First-principles data

crystal; symmetry; theory; result; experiment
bismuth nickelate; R3; r²SCAN+U; E_form -1.2 eV atom⁻¹; -
Sr₂CoO₃Cl; Cmme; r²SCAN+U+rVV10; average volume per atom 15 Å3/atom; Sr2CoO3Cl (P4/nmm): volume = 15.57 Å³/atom (diffraction)